Simulation summary

[HSE06] AgBa2O6Sb [I4/m]: computed band gap = 2.1 eV
[HSE06] Ca-Zn-Ga-Al compound Ca2ZnGa4Al3 [P-4m2], cadmium atom occupying a zinc lattice site (CdZn), substitution level 1/4: density of states within about 0.4 eV of the Fermi level = 0.177 states/eV per atom
[r2SCAN+rVV10] silicon diarsenide, neutral vacant silicon site (VSi) (site 2 of 2) in a sheet, 48-atom simulation cell: ionization potential = 5.6 eV
[HSE06] Mg2GaBiO6 [R3]: computed widest gap near the Fermi level = 2.972 eV, computed gap between filled and empty levels = 2.657 eV
[HSE06] Cu3Nb2O8 [P-1], Ta substituting for Cu (site 1 of 2), 1 in 6 (remark: not the ground state; doubtful): computed widest gap near the Fermi level = 0.669 eV [observed: Cu3Nb2O8 (P-1): band gap 2.5 eV (film, 145 nm, 295 K, UV-vis absorption edge)]
[PET-OMat-S (machine-learned potential)] Mn-Rh-In compound MnRh5In4 [P4/mmm]: volume = 16 Å³/atom
[HSE06] L10 HgPt (110), 12.6 Å thin film (remark: doubtful: it includes the strain energy of another functional's geometry): surface energy = 1.0 J/m2
[LDA] Ti3Fe5RuSi3 [Imm2] (remark: doubtful: it includes the strain energy of another functional's geometry): formation energy = -0.8 eV/atom
[PBEsol] CaPb2Te3 (calcium lead telluride) [P-3m1]: formation energy = -0.8 eV/atom
[HSEsol] beta-cobalt monoaluminide: density of states within about 0.4 eV of the Fermi level = 0.221 states/eV per atom
[HSE06] CMg2OSc6 [Fm-3m], neutral vacant oxygen site (VO), 40-atom simulation cell: density of states within about 0.4 eV of the Fermi level = 0.556 states/eV per atom
[TM] TiRh2Si [I4/mmm] (remark: doubtful: it includes the strain energy of another functional's geometry): formation energy = -1.0 eV/atom